DFT results

NiWMoAl (F-43m) was studied in PBEsol, where its bulk modulus equals 223 GPa. ordered Rb0.75K0.25Br (Pm-3m) was studied in PET-OMAD-S (machine-learned potential), where its bulk modulus equals 14 GPa. Within PBEsol, TiMoSiC (P6_3mc) is found to have a bulk modulus of 210 GPa. Within PBEsol, Ir is found to have a bulk modulus of 388 GPa. In the lab, it shows a bulk modulus of 339 GPa (fcc, high-pressure powder XRD).